DFT results

formula	space group	case	functional	computed energy band gap [eV]	lab value
scandium indium gallium nitride ScInGa2N4	Pm	uniaxial [100] strain of +3%	GGA-PBEsol	1.3	-
V3CN2	R32	-	LDA (VWN)	0.0	-
Sc2HgO2Te2	R3m	-	PBE+D3(BJ)	0.0	-
tin magnesium oxide Sn2MgO3	P4/nmm	(001) plane strained biaxially by -2.25%	LAK	1.2	-
Mo2SSe3	P3m1	-	HSE06@PBE	1.1	-
magnesium zinc oxide MgZn2O3	P-3m1	-	HSE06@PBE	3.8	MgZn2O3 (alloy, P63mc): band gap 3.99 eV (film, optical transmission)
HfGeO4	Cmmm	-	HSE06@PBE	3.4	-
Ge3Si11	R3m	+0.5% uniaxial strain along [0001]	PBE0	1.6	-